First-principles data

Formula & Symmetry & Case & Theory & Remark & Result & observed \\
\hline
WRe₃O₁₂ & Pmm2 & - & r2SCAN+rVV10 & doubtful & electronic DOS in a window of about ±0.4 eV centered on the Fermi energy 0.305 states/eV per atom & - \\
Ta₃C₂Si & P6₃/mmc & (0001) in-plane biaxial strain of -0.5% & r2SCAN+SOC & - & electronic DOS in a window of about ±0.4 eV centered on the Fermi energy 0.428 states/eV per atom & - \\
Cr₂WVN₄ & P3m1 & - & GGA-PBEsol & - & electronic DOS in a window of about ±0.4 eV centered on the Fermi energy 0.567 states/eV per atom & - \\
GaSiGe₂ & P1 & P1 configuration, 50% heteroatomic pairs & GGA-PBE & doubtful & electronic DOS in a window of about ±0.4 eV centered on the Fermi energy 0.338 states/eV per atom & - \\
polarite (BiPd) & - & (100) in-plane biaxial strain of -0.8% & WC & - & electronic DOS in a window of about ±0.4 eV centered on the Fermi energy 0.441 states/eV per atom & - \\
NbWAl₁₀ & R-3 & -1% axial strain in the [0001] direction & r²SCAN & - & electronic DOS in a window of about ±0.4 eV centered on the Fermi energy 0.192 states/eV per atom; strain energy 1.324 meV per atom; σ_uniaxial (tensile > 0) -2.759 GPa & - \\
Ba2LaCu3O7 & Pmmm & at 10 GPa & r²SCAN & - & electronic DOS in a window of about ±0.4 eV centered on the Fermi energy 0.255 states/eV per atom & - \\
Pt3Ni5Si4 & P3m1 & +1.5% biaxial strain in the (10-10) plane & GGA-PBEsol & - & electronic DOS in a window of about ±0.4 eV centered on the Fermi energy 0.416 states/eV per atom; strain energy 2.939 meV per atom; mean in-plane stress σ∥ (positive = tensile) 2.775 GPa & - \\
Ni₄Bi₃Sb & P-3m1 & P-3m1 configuration, 50% heteroatomic pairs & GGA-PBE & - & electronic DOS in a window of about ±0.4 eV centered on the Fermi energy 0.599 states/eV per atom & - \\
Mg₂GeCo₃O₆ & P3m1 & - & GGA-PBE & - & electronic DOS in a window of about ±0.4 eV centered on the Fermi energy 0.667 states/eV per atom; electron spin polarization in an energy window around EF -89.90 %; maximum spin magnetic moment on a single atom 2.591 μ_B & - \\
NiPtAg₂Ru₄ & P4/mmm & - & GGA-PBEsol & - & electronic DOS in a window of about ±0.4 eV centered on the Fermi energy 1.531 states/eV per atom & - \\
SnGeSe₄ & P-3m1 & +1.5% shear, axes [0001] and [1-100] & PBE+D3(BJ) & - & electronic DOS in a window of about ±0.4 eV centered on the Fermi energy 0.264 states/eV per atom; strain energy -0.008 meV per atom; σ_shear 0.031 GPa & - \\
Ta₄WZr₂C₇ & Cm & - & r2SCAN+rVV10 & - & electronic DOS in a window of about ±0.4 eV centered on the Fermi energy 0.267 states/eV per atom & - \\
In3Te4 & Fd-3m & - & LDA & - & electronic DOS in a window of about ±0.4 eV centered on the Fermi energy 0.311 states/eV per atom & - \\
Ir₂Al₉ & P2₁/c & -3.6% axial strain in the [001] direction & LDA & - & electronic DOS in a window of about ±0.4 eV centered on the Fermi energy 0.216 states/eV per atom & - \\
WMo₂ReS₈ & Pmm2 & +1% axial strain in the [100] direction & r2SCAN+D3(BJ) & - & electronic DOS in a window of about ±0.4 eV centered on the Fermi energy 0.236 states/eV per atom; strain energy 0.872 meV per atom; σ_uniaxial (tensile > 0) 1.450 GPa & - \\
V2NbMoO8 & Cmmm & +1% biaxial strain in the (100) plane & GGA-PBE & - & electronic DOS in a window of about ±0.4 eV centered on the Fermi energy 0.515 states/eV per atom; electron spin polarization in an energy window around EF 63.76 %; maximum spin magnetic moment on a single atom 1.467 μ_B; strain energy 2.981 meV per atom; mean in-plane stress σ∥ (positive = tensile) 4.412 GPa & - \\
Ti₅Nb₂C₃N₄ & R3m & - & GGA-PBE & - & electronic DOS in a window of about ±0.4 eV centered on the Fermi energy 0.350 states/eV per atom & - \\
Sr₄Fe₄O₁₁ & Cmmm & -2% axial strain in the [001] direction & GGA-PBEsol & - & electronic DOS in a window of about ±0.4 eV centered on the Fermi energy 0.391 states/eV per atom; electron spin polarization in an energy window around EF -30.66 %; maximum spin magnetic moment on a single atom 2.717 μ_B; strain energy 3.563 meV per atom; σ_uniaxial (tensile > 0) -4.999 GPa & unstrained Sr4Fe4O11 (Cmmm): ordered moment = 3.55 μB (for Fe, the largest, as the other Fe site stays paramagnetic) \\
γ-cobalt orthosilicate & - & (001) in-plane biaxial strain of -1.5% & GGA-PBE & doubtful: the average over energy may be far from the value at the Fermi level itself, and can even change the other way & electronic DOS in a window of about ±0.4 eV centered on the Fermi energy 0.566 states/eV per atom & - \\
HfTiV₂Se₈ & Cmm2 & - & r²SCAN & - & electronic DOS in a window of about ±0.4 eV centered on the Fermi energy 0.490 states/eV per atom; electron spin polarization in an energy window around EF 73.31 %; maximum spin magnetic moment on a single atom 1.720 μ_B & - \\
MoCuAl₁₀ & R-3 & - & r²SCAN & - & electronic DOS in a window of about ±0.4 eV centered on the Fermi energy 0.468 states/eV per atom & - \\
1T'-molybdenum ditelluride & - & +4.5% equibiaxial strain in (001), other strain components zero & PBE+D3(BJ) & - & electronic DOS in a window of about ±0.4 eV centered on the Fermi energy 0.435 states/eV per atom; mean in-plane stress σ∥ (positive = tensile) 6.884 GPa & - \\
Ta₃NbS₈ & Pmm2 & (010) in-plane biaxial strain of -0.5% & PBE+D3(BJ) & doubtful & electronic DOS in a window of about ±0.4 eV centered on the Fermi energy 0.621 states/eV per atom & - \\